compound	symmetry	system	method	remark	work function φ [eV]	experiment
LaPd2Sb2	P4/nmm	(100) surface, 4.6 Å film	r2SCAN	-	4.29	-
CaZrSi2	Amm2	(010) surface, 8.2 Å film	r2SCAN	-	3.67	-
MnP-type RuP	-	(100) slab, 5.5 Å thin film	r2SCAN	-	5.01	-
hafnium tungsten nitride Hf2W2N5	#12	(010) slab, 4.3 Å thin film	rev-vdW-DF2	-	3.20	-
Zr2CSi	#26	(010) slab, 10.1 Å thin film	r2SCAN	-	3.85	-
rock-salt YSb	Fm-3m	(110) surface, 8.7 Å film	PBEsol	-	3.94	-
copper chromium selenide CuCrSe2	#160	(11-20) slab, 5.5 Å thin film	r2SCAN	-	5.11	-
platinum nickel silicide PtNiSi2	#31	(100) slab, 7.0 Å thin film	PBE	-	4.84	-
In2SbBi	#99	nanosheet, 1L	vdW-DF-cx	doubtful	3.88	-
tantalum sulfide TaS2	#166	nanosheet, 1L	PBE+D3(BJ)	-	5.02	TaS2 (P63/mmc): work function 5.6 eV
HfTiRuCu intermetallic	#99	(110) slab, 8.8 Å thin film	PBEsol	-	4.25	-
lead magnesium oxide PbMgO2	#129	(100) slab, 4.8 Å thin film	PBE+D3	-	4.25	-